Computed values

Within r2SCAN, the (110) surface of FeZn (P4/mmm) (10.7 Å film) (remark: doubtful) is found to have a spin polarization near the Fermi level of -45.32 %.

Within MGGAC, the (110) surface of Fe3Ge (Fm-3m) (6.0 Å film) (remark: doubtful) is found to have a spin polarization near the Fermi level of -44.62 %.

Within HSE06, the (0001) surface of MnAu₃ (No. 194) (4.7 Å film) (remark: not the ground state; doubtful) is found to have a spin polarization near the Fermi level of -2.92 %.

Neutral Sc on the Ba site (site 2 of 2) in Ba₃ScFe₂O₉ (No. 164) (30-atom cell) was studied in r2SCAN (remark: doubtful), where its spin polarization near the Fermi level equals 65.44 %.

Within TM, an atomically thin sheet of VSe₅ is found to have a spin polarization near the Fermi level of 32.12 % and a maximum site-projected spin moment of 1.120 μ_B.

Experimentally, DyCuAs2 (P4/nmm) has an ordered moment of 10 μB (ZrCuSi2 type, for Dy, 2.5 K, neutron powder diffraction). DyCuAs₂ (No. 129) was studied in HSE06, where its spin polarization near the Fermi level equals 3.16 % and its maximum site-projected spin moment equals 5.023 μ_B.

Within HSE06, the (10-10) surface of Zr₂CoGa₃ (No. 194) (4.5 Å film) (remark: doubtful) is found to have a spin polarization near the Fermi level of -20.64 %.

The (110) surface of TiAu₃Zn₂ (No. 123) (8.6 Å film) was studied in r2SCAN+D3(BJ)-ATM (remark: doubtful), where its spin polarization near the Fermi level equals 7.43 %.